DFT results

Formula & Space group & Case & Theory & Volume [Å³/atom] & expt. \\
\hline
diamond-cubic Ge & Fd-3m & at 1 GPa & PET-OMAD-S (machine-learned potential) & 22.5 & Ge (Fd-3m) at ambient pressure: volume = 22.63 Å³/atom (298 K, diffraction) \\